{"formula": "Mg5ZnO6", "case": "film with its surfaces parallel to the (100) planes, film thickness ~13 Å", "xc": "WC", "ionization energy [eV]": 4.89}
{"formula": "Nb2SC MAX phase", "case": "neutral C interstitial (C_{i}), simulation box of 32 atoms", "xc": "TPSS", "density of states within about 0.4 eV of the Fermi energy [states/eV per atom]": 0.394}
{"formula": "Li4Mg2AuGa", "sg": "R3m", "case": "(11-20) surface, 4.6 Å film", "xc": "PBE", "E_surf [J m⁻²]": 0.67}
{"formula": "SnSe2O6", "sg": "P21/c", "xc": "HSE06@PBE", "theoretical largest Eg near the Fermi energy [eV]": 4.776, "theoretical highest occupied to lowest unoccupied eigenvalue gap [eV]": 4.776}
{"formula": "WSiC2", "sg": "R3m", "case": "Al substituting for Si (AlSi), substituted fraction x = 1/7", "xc": "LDA", "remark": "doubtful: it includes the strain energy of another functional's geometry", "substitution energy [eV]": 0.14}
{"formula": "GeSiO4", "sg": "Cmmm", "case": "(010) surface, 15.3 Å film", "xc": "PBE", "E_surf [J m⁻²]": 0.97}
{"formula": "rock salt magnesium oxide", "case": "(110) facet, t_film = 19.3 Å", "xc": "LDA", "theoretical lowest direct bandgap [eV]": 2.050, "experimental value": "bulk MgO (Fm-3m): band gap = 7.77 eV (reflectance)"}
{"formula": "argutite (germanium dioxide)", "case": "(100) facet, t_film = 13.3 Å", "xc": "HSE06@PBE", "ionization energy [eV]": 9.78}
{"formula": "SnF2", "sg": "Fm-3m", "case": "(111) surface, 6.7 Å film", "xc": "PBEsol", "conduction band minimum below the vacuum level [eV]": 1.71}
{"formula": "ordered W0.5Mo0.5Se2", "sg": "P-6m2", "case": "neutral missing Mo atom (VMo), referenced to the elemental phases, 24 atoms per supercell, biaxial ε∥ = -1.2% in (0001)", "xc": "optB86b-vdW", "remark": "doubtful: it includes the strain energy of another functional's geometry", "formation enthalpy [eV]": 4.95}
{"formula": "In4AlPAs4", "sg": "R3m", "case": "(11-20) facet, t_film = 6.4 Å", "xc": "PBE", "ionization energy [eV]": 5.08}
{"formula": "VCr2O6", "sg": "P42/mnm", "case": "(001) facet, t_film = 4.3 Å", "xc": "PBEsol", "E_surf [J m⁻²]": 2.04}
{"formula": "Pb2HfTiO6", "sg": "Pmm2", "case": "F substituting for O (FO) (site 5 of 5), x_F = 8.33%", "xc": "PBEsol", "remark": "doubtful", "total spin moment ms of the cell [Bohr magnetons]": 0.165, "largest local magnetic moment (spin contribution) [Bohr magnetons]": 0.065}
{"formula": "lithium thiogallate", "case": "film with its surfaces parallel to the (11-20) planes, approximately 8 Å thick, indexed in the ordered unit cell, with Te on the outermost S sites", "xc": "PBEsol", "⟨dNN⟩ [angstrom]": 2.289, "thickness t measured between outermost atomic centres [angstrom]": 7.470, "substituent–host NN distance in the slab [angstrom]": 2.438}
{"formula": "ordered Sc0.75In0.25N", "sg": "C2/m", "xc": "PBE", "minimum nearest-neighbour distance [angstrom]": 2.221}
{"formula": "TiCrP", "sg": "P-62m", "case": "(10-10) facet, t_film = 11.1 Å", "xc": "LDA", "remark": "doubtful", "workfunction [eV]": 3.87}